Compound	Space group	System	Theory	Result	experiment
Ga2InP2Sb	Imm2	ε_biax = +0.5% in the (010) plane	r2SCAN meta-GGA	lattice constant a 4.099 Å; lattice parameter b 12.38 Å; unit-cell parameter c 5.847 Å; crystallographic density D_x 4.904 g/cc; average distance from each atom to its closest neighbor 2.448 Å; d_min(Sb–first shell) 2.640 Å	-
SrO2	Pnma	-	DFT (PBEsol)	lattice constant a 8.183 Å; lattice parameter b 4.868 Å; unit-cell parameter c 5.155 Å; crystallographic density D_x 3.869 g/cc; average distance from each atom to its closest neighbor 1.819 Å; d_min(O–first shell) 1.486 Å	SrO2 (tetragonal, I4/mmm): density 4.7 g/cm³
Ga2Al4AsBi5	P3m1	ε_biax = -2% in the (11-20) plane	DFT (PBEsol)	lattice constant a 4.364 Å; unit-cell parameter c 21.12 Å; crystallographic density D_x 6.405 g/cc; average distance from each atom to its closest neighbor 2.640 Å; d_min(As–first shell) 2.453 Å; distance from As to its farthest first-shell neighbor 2.622 Å	-
MoW2Se3Te3	P3m1	at 4 GPa	r²SCAN+rVV10	lattice constant a 3.380 Å; unit-cell parameter c 19.64 Å; crystallographic density D_x 9.258 g/cc; average distance from each atom to its closest neighbor 2.614 Å; d_min(Te–first shell) 2.704 Å; distance from Te to its farthest first-shell neighbor 2.734 Å	-
Y5PAs4	Immm	ε_biax = +0.8% in the (001) plane	r2SCAN meta-GGA	lattice constant a 4.130 Å; lattice parameter b 5.844 Å; unit-cell parameter c 20.40 Å; crystallographic density D_x 5.230 g/cc; average distance from each atom to its closest neighbor 2.894 Å; d_min(P–first shell) 2.866 Å	-
Ni4RhFe	Amm2	ε_biax = +1% in the (001) plane	DFT (PBEsol)	lattice constant a 4.113 Å; lattice parameter b 7.622 Å; unit-cell parameter c 4.321 Å; crystallographic density D_x 9.648 g/cc; average distance from each atom to its closest neighbor 2.483 Å; d_min(Fe–first shell) 2.478 Å	-
GeBiSbTe4	-	sheet	HSE06 hybrid DFT	lattice constant a 4.256 Å; lattice parameter b 7.377 Å; average distance from each atom to its closest neighbor 2.930 Å; geometric thickness (center to center of the outermost atoms) 11.24 Å	-
MoTiNb2	P4/mmm	under uniaxial strain of -0.5% in the [001] direction	r2SCAN meta-GGA	lattice constant a 3.218 Å; unit-cell parameter c 6.594 Å; crystallographic density D_x 8.014 g/cc; average distance from each atom to its closest neighbor 2.786 Å; d_min(Ti–first shell) 2.861 Å; distance from Ti to its farthest first-shell neighbor 3.297 Å	-
AuFeY2	P4/mmm	ε_biax = +0.75% in the (001) plane	DFT (PBEsol)	lattice constant a 3.432 Å; unit-cell parameter c 6.937 Å; crystallographic density D_x 8.754 g/cc; average distance from each atom to its closest neighbor 2.948 Å; d_min(Au–first shell) 3.056 Å; distance from Au to its farthest first-shell neighbor 3.468 Å	-
CuCoIrW	F-43m	P = 4 GPa	DFT (PBEsol)	lattice constant a 5.904 Å; crystallographic density D_x 16.09 g/cc; average distance from each atom to its closest neighbor 2.556 Å; d_min(Ir–first shell) 2.556 Å; distance from Ir to its farthest first-shell neighbor 2.556 Å; ΔV/V_0 -1.356 %	-
Ga2Mn2Si	P-3m1	ε_biax = -3% in the (0001) plane	DFT (PBEsol)	lattice constant a 3.877 Å; unit-cell parameter c 5.041 Å; crystallographic density D_x 7.019 g/cc; average distance from each atom to its closest neighbor 2.384 Å; d_min(Si–first shell) 2.313 Å; distance from Si to its farthest first-shell neighbor 2.313 Å	-
A15 SnV3	-	ε_biax = -0.5% in the (111) plane	r2SCAN meta-GGA	lattice constant a 4.932 Å; crystallographic density D_x 7.516 g/cc; average distance from each atom to its closest neighbor 2.539 Å; d_min(V–first shell) 2.466 Å; distance from V to its farthest first-shell neighbor 3.053 Å; ε_zz (z normal to the (111) plane) 0.824 %	unstrained SnV3 (Pm-3n): a = 4.975 Å (diffraction)
In5As2Sb3	Imm2	-	r2SCAN meta-GGA	lattice constant a 4.511 Å; lattice parameter b 22.54 Å; unit-cell parameter c 6.373 Å; crystallographic density D_x 5.582 g/cc; average distance from each atom to its closest neighbor 2.709 Å	-
HfWSiGe3	C2	-	r2SCAN meta-GGA	lattice constant a 4.933 Å; lattice parameter b 8.947 Å; unit-cell parameter c 5.007 Å; crystallographic density D_x 10.50 g/cc; average distance from each atom to its closest neighbor 2.581 Å; cell angle beta (conventional cell) 119.5 °	-
ReVW2S8	Imm2	-	rev-vdW-DF2	lattice constant a 3.143 Å; lattice parameter b 24.63 Å; unit-cell parameter c 5.451 Å; crystallographic density D_x 6.779 g/cc; average distance from each atom to its closest neighbor 2.384 Å	-
In4N2PAs	Pmm2	-	r2SCAN meta-GGA	lattice constant a 3.889 Å; lattice parameter b 7.797 Å; unit-cell parameter c 5.484 Å; crystallographic density D_x 5.924 g/cc; average distance from each atom to its closest neighbor 2.318 Å	-
Sn6Mn	Cmcm	-	r2SCAN meta-GGA	lattice constant a 9.010 Å; lattice parameter b 6.765 Å; unit-cell parameter c 11.72 Å; crystallographic density D_x 7.136 g/cc; average distance from each atom to its closest neighbor 2.913 Å; d_min(Mn–first shell) 2.827 Å	-
GaSc2YN4	P1	Cm ordering, 54% unlike pairs	HSE06 hybrid DFT	lattice constant a 3.187 Å; lattice parameter b 5.496 Å; unit-cell parameter c 5.692 Å; crystallographic density D_x 5.353 g/cc; average distance from each atom to its closest neighbor 2.162 Å	-
C36H32O4	P-1	P = 1 GPa	rVV10	lattice constant a 8.086 Å; lattice parameter b 8.795 Å; unit-cell parameter c 9.868 Å; crystallographic density D_x 1.424 g/cc; average distance from each atom to its closest neighbor 1.152 Å; d_min(H–first shell) 1.087 Å	C36H32O4 (P-1): a = 8.496, b = 9.22, c = 10.151 Å (single crystal, 293 K, single-crystal X-ray diffraction, on the paper's own axes)
RuZrSi	Pnma	under uniaxial strain of -2.4% in the [001] direction	r2SCAN meta-GGA	lattice constant a 6.571 Å; lattice parameter b 4.139 Å; unit-cell parameter c 7.087 Å; crystallographic density D_x 7.594 g/cc; average distance from each atom to its closest neighbor 2.565 Å; d_min(Ru–first shell) 2.429 Å	-
Cu5W	Amm2	ε_biax = -1.5% in the (100) plane	r2SCAN meta-GGA	lattice constant a 4.306 Å; lattice parameter b 2.482 Å; unit-cell parameter c 13.67 Å; crystallographic density D_x 11.40 g/cc; average distance from each atom to its closest neighbor 2.482 Å; d_min(W–first shell) 2.482 Å	-
CdPb2I6	P-31m	-	r²SCAN+rVV10	lattice constant a 7.764 Å; unit-cell parameter c 7.035 Å; crystallographic density D_x 5.825 g/cc; average distance from each atom to its closest neighbor 3.074 Å	-
GaPtV	Cmcm	under uniaxial strain of -4.5% in the [010] direction	DFT (PBEsol)	lattice constant a 4.407 Å; lattice parameter b 7.197 Å; unit-cell parameter c 5.311 Å; crystallographic density D_x 12.45 g/cc; average distance from each atom to its closest neighbor 2.511 Å; d_min(Pt–first shell) 2.438 Å	-
Cu6SiGe	Pmm2	under uniaxial strain of -2% in the [100] direction	r2SCAN meta-GGA	lattice constant a 4.044 Å; lattice parameter b 5.245 Å; unit-cell parameter c 4.511 Å; crystallographic density D_x 8.366 g/cc; average distance from each atom to its closest neighbor 2.508 Å; d_min(Si–first shell) 2.489 Å	-
C18H4F4N4S4	P-1	P = 1.5 GPa	HSE06+D3	lattice constant a 4.193 Å; lattice parameter b 6.395 Å; unit-cell parameter c 14.95 Å; crystallographic density D_x 2.062 g/cc; average distance from each atom to its closest neighbor 1.317 Å; d_min(H–first shell) 1.078 Å	C18H4F4N4S4 (P-1): a = 3.855, b = 6.64, c = 16.61 Å (single crystal, single-crystal X-ray diffraction, on the paper's own axes)
SnAuYS3	Cmcm	-	r2SCAN meta-GGA	lattice constant a 4.048 Å; lattice parameter b 14.15 Å; unit-cell parameter c 10.20 Å; crystallographic density D_x 5.693 g/cc; average distance from each atom to its closest neighbor 2.519 Å	-
HfTe	P4/nmm	ε_biax = +3.6% in the (001) plane	r²SCAN+D3(BJ)	lattice constant a 3.836 Å; unit-cell parameter c 6.882 Å; crystallographic density D_x 10.04 g/cc; average distance from each atom to its closest neighbor 2.973 Å; d_min(Hf–first shell) 2.973 Å; distance from Hf to its farthest first-shell neighbor 3.238 Å	-
C8H6Te2	P2_1/c	-	HSE06+D3	lattice constant a 9.699 Å; lattice parameter b 5.996 Å; unit-cell parameter c 8.295 Å; crystallographic density D_x 2.638 g/cc; average distance from each atom to its closest neighbor 1.240 Å; cell angle beta (conventional cell) 111.2 °	-
WFeO4Cl	Pmmn	parallel spins	rev-vdW-DF2	lattice constant a 6.719 Å; lattice parameter b 6.719 Å; unit-cell parameter c 5.349 Å; crystallographic density D_x 4.664 g/cc; average distance from each atom to its closest neighbor 1.877 Å	-
WCuO3F2	P2_1/m	-	r2SCAN meta-GGA	lattice constant a 3.702 Å; lattice parameter b 9.601 Å; unit-cell parameter c 5.230 Å; crystallographic density D_x 6.205 g/cc; average distance from each atom to its closest neighbor 1.852 Å; cell angle beta (conventional cell) 106.3 °	a = 5.223, b = 9.599, c = 3.67 Å (cell quoted from ICSD 60759, on the paper's own axes)
Gd3ZrO	P-4m2	-	DFT (PBEsol)	lattice constant a 4.800 Å; unit-cell parameter c 4.790 Å; crystallographic density D_x 8.710 g/cc; average distance from each atom to its closest neighbor 2.595 Å	-
LiHS	Pmc2_1	-	DFT (PBEsol)	lattice constant a 6.105 Å; lattice parameter b 3.864 Å; unit-cell parameter c 7.724 Å; crystallographic density D_x 1.459 g/cc; average distance from each atom to its closest neighbor 1.726 Å	a = 6.149, b = 3.938, c = 7.834 Å (diffraction, on the paper's own axes); LiHS (P42/mmc): density 1.38 g/cm³